DFT results

compound  symmetry  case  method  ionisation energy I at the semilocal level [eV]  semilocal electron affinity χ = E_vac − EC [eV]  experimental value
ZnPdSb2F16  P-1  (001) surface  r2SCAN+rVV10  10.74  8.62  -
PbP2O7  P21  (100) surface  r2SCAN+rVV10  9.00  6.33  -
In2TeO6 (110) surface  No. 136  -  r2SCAN+rVV10  8.17  6.55  -
Te5O12F6 (0001) surface  No. 147  -  r2SCAN+rVV10  9.93  7.36  -
ThZrIr2Sb2 (thorium zirconium iridium antimonide)  No. 31  (010) face  r2SCAN+rVV10  3.52  2.43  -
orthorhombic GeS (100) surface  -  against: water  r2SCAN+rVV10  4.96  3.67  GeS (Pnma): electron affinity = 4.11 eV (photoemission ionisation energy minus band gap); GeS (orthorhombic (GeS-type, Pnma)): ionisation energy = 5.7 eV (photoemission)
PbReO4Cl  Pmn21  (110) surface  r2SCAN+rVV10  8.74  4.82  -
LiClO3 (001) surface  No. 12  -  r2SCAN+rVV10  7.12  1.17  -
LaOI (001) surface  No. 129  -  r2SCAN+rVV10  6.58  2.97  -
SiNI (010) surface  No. 29  -  r2SCAN+rVV10  5.30  2.37  -
2H-CoAgO2 (10-10) surface  -  -  r2SCAN+rVV10  5.42  4.33  -
Y2O5Se (001) surface  No. 2  -  DFT-r2SCAN  6.05  1.57  -
CdSb2O6 (10-11) surface  No. 162  -  r2SCAN+rVV10  8.18  6.08  -
SiBO3Cl (010) surface  No. 9  -  r2SCAN+rVV10  8.48  1.73  -
Ca2CdBr6 (calcium cadmium bromide)  No. 148  (0001) face, against: CdTe  r2SCAN+rVV10  7.62  3.67  -
perovskite TiHgO3 (01-15) surface  No. 167  -  r2SCAN+rVV10  6.26  4.43  -